We ran PBE0 on CuBiO2 (P2_1/m) and found that its computed minimum direct band gap is 2.872 eV. We ran HSEsol on scheelite ZrGeO4 and found that its computed minimum direct band gap is 5.826 eV. We ran M05-2X on Rb2PbBr4 (C2/m) (in the Rb2PbI4 lattice) and found that its computed minimum direct band gap is 6.106 eV. We ran SCAN0 on Al8P7As (Fmm2) and found that its computed minimum direct band gap is 3.103 eV. We ran HSE06+D3(BJ) on montroydite (HgO) (Pnma) (-0.8% uniaxial strain along [010]) and found that its computed minimum direct band gap is 2.667 eV and its median energy of optical transitions is 6.855 eV. When C4H10 (P2_1/c) (biaxially strained by -3.6% in the (001) plane, cell otherwise fixed) is calculated with SCAN, the computed minimum direct band gap is 7.611 eV. When Cd6S5Te (R3) (1.5 GPa) is calculated with HSE, the computed minimum direct band gap is 1.966 eV. We ran HSE on Bi4SSeTe4 (R3m) and found that its computed minimum direct band gap is 0.492 eV. When K6Fe2O5 (Cm) is calculated with HSE, the computed minimum direct band gap is 2.865 eV and the largest atomic spin magnetic moment is 3.570 μB. We ran WC on CaZnGe2O6 (R-3) and found that its computed minimum direct band gap is 3.200 eV. We ran HSE on Mg3Al2SiO8 (Cm) (+1% biaxial strain in the (010) plane, other dimensions held) and found that its computed minimum direct band gap is 5.325 eV. We ran r2SCAN+D3(BJ) on C14H18Br2N2Pd (P-1) and found that its computed minimum direct band gap is 2.530 eV. When hexagonal CdTe (+1.5% shear, axes [0001] and [11-20]) is calculated with r2SCANh, the computed minimum direct band gap is 1.678 eV. In experiments on CdTe (wurtzite, P63mc), the band gap is 1.53 eV (nanostructure, micro-photoluminescence). We ran HSE on PbMgZnSe3 (P3m1) (on the lattice of PbCdZnSe3) and found that its computed minimum direct band gap is 2.139 eV. We ran GW (G0W0 from r2SCAN) on YCu2BiO2Se2 (Cmm2) (15 GPa) and found that its computed minimum direct band gap is 2.397 eV. When TlNbO4 (P2/c) is calculated with HSE, the computed minimum direct band gap is 3.790 eV. We ran HSE on GaAlPAs (P3m1) (under biaxial strain of +1.5% in the (0001) plane) and found that its computed minimum direct band gap is 1.784 eV and its hole eff. mass (directional harmonic avg.) is 0.244 m_0. When C14H4S12 (P-1) is calculated with GW (G0W0 from r2SCAN), the computed minimum direct band gap is 2.755 eV. When InSiS3 (P-31m) is calculated with DD-r2SCANH, the computed minimum direct band gap is 3.310 eV. When AgH4WNTe4 (I-4) is calculated with HSE06+D3, the computed minimum direct band gap is 1.345 eV and the median energy of optical transitions is 3.162 eV. We ran sX-LDA on InAlTe2 (Cm) and found that its computed minimum direct band gap is 0.775 eV. When In2Ga5P5Sb2 (R3m) is calculated with HSE, the computed minimum direct band gap is 0.358 eV. When C6Br3Cl3 (C2/c) is calculated with HSE06+D3(BJ), the computed minimum direct band gap is 3.938 eV. We ran TASK on K2MgGeS4 (I-42m) and found that its computed minimum direct band gap is 3.979 eV. We ran r²SCAN on AuAl3In2Se8 (P-4) and found that its computed minimum direct band gap is 1.106 eV. When GeBi2Sb2Se7 (P3m1) is calculated with r2SCAN+rVV10, the computed minimum direct band gap is 0.405 eV. When ZrSiO4 (Pmmm) (in the GeSiO4 lattice) is calculated with PBE0, the computed minimum direct band gap is 4.007 eV. When InGa6P7 (I-4m2) is calculated with HSE, the computed minimum direct band gap is 2.237 eV. We ran r²SCAN on PbAl2O4 (P2_1/m) (in the CaAl2O4 lattice) and found that its computed minimum direct band gap is 3.589 eV. When Sn2TeSe6 (C2/m) is calculated with SOGGA (remark: doubtful: the gap is so narrow that the bands may be crossed or inverted), the computed minimum direct band gap is 0.814 eV. When In2CS (I-42d) (+3% uniaxial strain along [110]) is calculated with HSE, the computed minimum direct band gap is 1.429 eV, the median energy of optical transitions is 5.837 eV, the strain-induced change in total energy is 5.836 meV/atom and the uniaxial stress (+ tensile, − compressive) is 2.993 GPa. We ran HSE on PbAs2O6 (P-31m) (in the PbV2O6 lattice) and found that its computed minimum direct band gap is 3.758 eV and its hole eff. mass (directional harmonic avg.) is 0.593 m_0.